Simulation summary

[DFT-HSE06] Hf3VO8 in Immm, orthorhombic: formation energy from the elements = -3.30 eV/atom
[DFT-HSE06] MoAs in P63/mmc: volume per atom = 15.8 Å3/atom
[DFT-PBEsol] Tl3TaTe4 in I-43m, cubic: G_VRH = 5.85 GPa, Hill-averaged Young's modulus = 16.09 GPa, elastic constant C11 = 38.95 GPa, elastic constant C12 = 13.02 GPa, elastic constant C44 = 3.20 GPa
[DFT-PBEsol] SrCu2O2 in I41/amd (remark: without LO-TO splitting): highest phonon wavenumber at q = 0 (without LO–TO splitting) = 610 cm-1
[DFT (LDA)] SrZnAsF in P4/nmm, tetragonal, with the lattice vectors of BaZnAsF (remark: without LO-TO splitting): highest phonon wavenumber at q = 0 (without LO–TO splitting) = 261 cm-1
[DFT-r2SCAN] ordered LaZn0.5Cd0.5 in Pmm2, orthorhombic: theoretical band gap = 0.00 eV
[DFT-r2SCAN] Lu2BiSbO6 in R3, rhombohedral, under biaxial strain of +0.5% in the (0001) plane (remark: doubtful): strain energy per atom = 0.279 meV/atom, mean in-plane stress σ∥ (positive = tensile) = 0.789 GPa
[PET-OMat-S (machine-learned potential)] silver gallium telluride in I-42d, tetragonal, +3% (110) biaxial strain, out-of-plane dimension fixed (remark: without LO-TO splitting): highest phonon wavenumber at q = 0 (without LO–TO splitting) = 177 cm-1
[DFT (LDA)] ordered MgBr0.5I1.5 in Pm, monoclinic, uniaxially strained by -3% along [010] (remark: without LO-TO splitting): highest phonon wavenumber at q = 0 (without LO–TO splitting) = 286 cm-1
[MACE-MPA-0 (machine-learned potential)] L12 FePd3, under an applied pressure of 10 GPa: lowest optical phonon frequency at Γ (imaginary shown as negative) = 148.9 cm-1
[SCAN] PbCd2S3 in Imm2: volume per atom = 28.2 Å3/atom
[DFT (LDA)] BaSrAsI in R3m, rhombohedral, under biaxial strain of -1.6% in the (11-20) plane: strain energy per atom = 3.618 meV/atom, mean in-plane stress σ∥ (positive = tensile) = -1.018 GPa
[SG4] V8Pd in I4/mmm, tetragonal: N(E) within ~0.2 eV of EF = 1.029 states/eV per atom
[DFT (LDA)] SiGeN2O in P1, triclinic, under biaxial strain of +0.75% in the (001) plane: theoretical minimum direct band gap = 3.657 eV
[DFT-HSE06] cubic barium disilicide, uniaxially strained by +1% along [001]: volume per atom = 25.4 Å3/atom [lab value: unstrained BaSi2 (P-3m1): volume 25.20 Å³/atom (diffraction)]
[DFT-r2SCAN] TiCo7 in Fm-3m, on the lattice of TiRh7 (remark: doubtful; without LO-TO splitting): highest phonon wavenumber at q = 0 (without LO–TO splitting) = 211 cm-1
[WC] Be2TeO in P-4m2, tetragonal: N(E) within ~0.4 eV of EF = 0.142 states/eV per atom
[DFT-PBEsol] Pd3PtAg2Ga2 in I4mm, tetragonal: bulk modulus B = 166 GPa
[optB88-vdW] CaZn3Al in I4mm, tetragonal, with the lattice vectors of SrZn3Al: N(E) within ~0.2 eV of EF = 0.446 states/eV per atom
[DFT-r2SCAN] Mg3Zn4S5Se2 in R3m, rhombohedral: lowest optical phonon frequency at Γ (imaginary shown as negative) = 30.68 cm-1, directionally averaged lattice thermal conductivity κL at 300 K = 11.34 W/m-K, lattice contribution to the thermal conductivity normal to the c axis at 300 K = 12.92 W/m-K, κL,c(300 K) = 8.168 W/m-K, Tr(κL)/3 at 300 K with zero isotopic mass variance = 11.88 W/m-K
[r2SCAN+SOC] Pd3Ag in R-3m, rhombohedral: N(E) within ~0.4 eV of EF = 0.907 states/eV per atom
[DFT-r2SCAN] CTi2 in P-3m1, trigonal: volumetric mass density = 4.492 g/cm^3, nearest-neighbor distance averaged over all atoms = 2.113 Å, lattice parameter a = 3.059 Å, cell length c = 4.915 Å, average nearest-neighbor distance at the 3-coordinate Ti site = 2.113 Å
[DFT-r2SCAN] Ti4Cr in I4/m (remark: without LO-TO splitting): highest phonon wavenumber at q = 0 (without LO–TO splitting) = 275 cm-1
[vdW-DF-cx] FrPtF6 in R-3m, rhombohedral: N(E) within ~0.2 eV of EF = 1.643 states/eV per atom